First-principles data

cubic Pb2MgTeO6, biaxial ε∥ = +0.75%, (001) plane
functional: PET-OMAD-S (machine-learned potential)
remark: without LO-TO splitting
ω_max(Γ): 742 cm-1
observed: unstrained Pb2MgTeO6 (Fm-3m): highest zone-centre phonon 761 cm⁻¹ (powder, Raman)

hafnium tin sulfide HfSnS4 (I4_1/a, #88)
functional: PET-OMat-S (machine-learned potential)
remark: without LO-TO splitting
ω_max(Γ): 371 cm-1

GaIn2PSb2 (I-4m2, #119), +2% uniaxial deformation along [001], cell otherwise fixed
functional: PET-OMAD-S (machine-learned potential)
remark: without LO-TO splitting
ω_max(Γ): 276 cm-1

MoSeTe, 2D form, +3% uniaxial strain along the shortest lattice vector
functional: PET-OMAD-S (machine-learned potential)
remark: without LO-TO splitting
ω_max(Γ): 320 cm-1

rhombohedral bismuth selenide (R-3m, #166), biaxial ε∥ = +3%, (0001) plane
functional: GFN1-xTB (tight binding)
remark: without LO-TO splitting
ω_max(Γ): 198 cm-1
observed: unstrained Bi2Se3 (R-3m): highest zone-centre phonon 172.5 cm⁻¹ (Raman)

ordered SrZr0.5Ti0.5O3 (I4/m, #87)
functional: DFT (PBEsol)
remark: without LO-TO splitting
ω_max(Γ): 807 cm-1

ordered LiCd0.5Zn0.5P (R3m, #160), biaxial ε∥ = +2%, (0001) plane
functional: DFT (PBEsol)
remark: without LO-TO splitting
ω_max(Γ): 389 cm-1

VW3 (Cmmm), +2.4% biaxial strain in the (010) plane
functional: DFT (PBEsol)
remark: without LO-TO splitting
ω_max(Γ): 251 cm-1

cubic rubidium lead iodide
functional: MS2
remark: without LO-TO splitting
ω_max(Γ): 70 cm-1

GeS (germanium monosulfide), 2D form, in the GeSe lattice
functional: DFT (PBE)
remark: without LO-TO splitting
ω_max(Γ): 343 cm-1

AuScSe2 (P3m1)
functional: PET-OMAD-S (machine-learned potential)
remark: without LO-TO splitting
ω_max(Γ): 285 cm-1

LiPbBi intermetallic (F-43m, #216)
functional: DFT (PBEsol)
remark: without LO-TO splitting
ω_max(Γ): 195 cm-1

LuScSi2O7 (C2)
functional: SevenNet-l3i5 (machine-learned potential)
remark: without LO-TO splitting
ω_max(Γ): 1065 cm-1

SbBAs2 (P-3m1, #164)
functional: DFT-LDA
remark: without LO-TO splitting
ω_max(Γ): 815 cm-1

strontium zirconium ruthenium oxide Sr2ZrRuO6 (I4/m, #87)
functional: SevenNet-l3i5 (machine-learned potential)
remark: without LO-TO splitting
ω_max(Γ): 770 cm-1

3R-CaSi2 (R-3m), +1.2% biaxial strain in the (0001) plane
functional: DFT (PBE)
remark: without LO-TO splitting
ω_max(Γ): 400 cm-1
observed: unstrained CaSi2 (layered Zintl phase, R-3m): highest zone-centre phonon 415 cm⁻¹ (powder, Raman spectroscopy)